DFT results

At the r²SCAN with independent particles and r²SCAN's gap, where absorption reaches 1 per μm level, Li₂Cd₃SiSb₄ [No. 121] shows an E(α = 1 μm⁻¹) of 0.67 eV.
At the r²SCAN level, chalcopyrite ZnSiAs₂ [No. 122] shows a calculated energy gap of 1.42 eV. In the lab, ZnSiAs2 (I-42d) shows a band gap of 1.7 eV.
At the r²SCAN level, Ba₂Pt [No. 166] shows an α²F-weighted log-average phonon energy from r2SCAN of 6.5 meV and a r2SCAN product λ⟨ω²⟩ of EPC constant and mean square phonon frequency of 8 meV².
According to r²SCAN, MgZn₃S₄ [No. 215] has a total magnetic moment per atom of 0.00 μB per atom.
According to r²SCAN, B₂SO₆ [No. 122] has a total magnetic moment per atom of 0.00 μB per atom.
At the r²SCAN level, ReRhPt [No. 44] shows a total magnetic moment per atom of 0.00 μB per atom.
At the r²SCAN level, Nb₂O₅ [No. 92] shows a calculated density of 4.51 g/cc, a decomposition energy ΔEd (compound minus competing phases) of 6 meV atom⁻¹ and a cohesive energy per atom of 6.75 eV per atom. In experiments on Nb2O5 (phase not stated), the density is 4.5 g/cm³ and the cohesive energy is 6.85 eV per atom (atomization enthalpy at 298 K, from measured heats, thermochemical cycle).
According to r²SCAN, CaTh₂N₂F₄ [No. 139] has an average volume per atom of 15.3 Å³ per atom.
According to r²SCAN, Li2IrF [R-3m] has an average volume per atom of 11.0 Å³ per atom.
According to r²SCAN, K₂ZrS₃ [No. 63] (no spin) has a calculated energy gap of 1.98 eV.
At the HSE level, LiAuSe [Cmcm] (remark: without LO-TO splitting) shows a highest optical phonon frequency at Γ of 350 1/cm.
According to r²SCAN with independent particles and HSE06's gap, at long wavelengths, YInSe₂ [No. 166] (gap: HSE06, wavelength: 589, thickness: 500) has an index of refraction n(λ → ∞) at the independent-particle level of 2.87 and an IPA birefringence Δn(0) in the static limit of 0.167.
At the r²SCAN+rVV10 level, BiSbOS₂ [No. 11] shows a me* of 0.32 mₑ.
According to r²SCAN, CaPdIn [Pnma] has a spin polarization of the current (negative for minority spin) of 0.0 % and a plasma frequency anisotropy ωp,max/ωp,min of 1.41.
According to HSE, AlSBr [Pca21] has a calculated energy gap of 4.95 eV.
According to r²SCAN, Ag₂GeS₃ [No. 36] has a ⟨ħω_LO⟩ of 29 meV, an ε∞ (polaron model input) of 7.19 and an ε_static (polaron model input) of 10.3.
At the r²SCAN level, antiperovskite Y₃SnC shows a formation energy of -0.78 eV per atom.
According to r²SCAN+rVV10 with independent particles and HSE06's gap, at long wavelengths, Ba₂CaMoO₆ [No. 225] has an IPA birefringence Δn(0) in the static limit of 0.000 and an index of refraction n(λ → ∞) at the independent-particle level of 2.15.
At the r²SCAN+rVV10 level, Hf₃N₂S [No. 194] shows a calculated density of 12.46 g/cc, a cohesive energy per atom of 7.33 eV per atom and a Fermi-level density of states of 0.067 per eV per atom.
According to r²SCAN, Na₄Al₃Si₃O₁₂I [No. 218] has a calculated minimum direct band gap of 4.84 eV.
At the r²SCAN level, NaSrAu₄ [No. 216] shows a calculated energy gap of 0.00 eV.
At the GGA-PBE level, KSrTa2O6 [P4/mmm] (wavelength: 633, thickness: 10) shows a plasma energy (minimum over polarisation directions) of 3.74 eV, an energy width ΔE of the transparent range above the lowest plasmon resonance of 2.49 eV, a spectral reflectance at 633 nm of 1 %, a −ε′/ε″ (633 nm) of 0.00, a CIELAB L* of 18 and an a* (+ red, − green) of 5.
According to r²SCAN, Ca₂Pb₇F₁₈ [No. 136] has a total magnetic moment per atom of 0.00 μB per atom.
According to r²SCAN, MgRh₄ZnBi₂ [No. 123] has a formation energy of -0.23 eV per atom.
At the r²SCAN+rVV10 level, Sr₃Tl₂Br₂ [No. 139] shows a total magnetic moment per atom of 0.00 μB per atom.
At the r²SCAN level, Zr₃NiIr₂Bi₃ [No. 44] shows a total magnetic moment per atom of 0.00 μB per atom.
According to HSE, AcAgPo₂ [No. 14] has a calculated energy gap of 0.76 eV.
According to r²SCAN, TlLaO2 [R3m] has a calculated density of 7.94 g/cc and a cohesive energy per atom of 5.36 eV per atom.
At the HSE level, LiSc(CN₂)₂ [No. 12] shows a calculated energy gap of 3.64 eV.
According to r²SCAN, CaAcTl₂ [No. 225] has an average volume per atom of 32.3 Å³ per atom.
According to r²SCAN+rVV10, CsCuF₄ [No. 123] (no spin) has a calculated density of 4.91 g/cc, a cohesive energy per atom of 3.61 eV per atom and a Fermi-level density of states of 0.219 per eV per atom.
According to r²SCAN, Hf₃Mo₃BAs₂ [No. 189] has a total magnetic moment per atom of 0.00 μB per atom.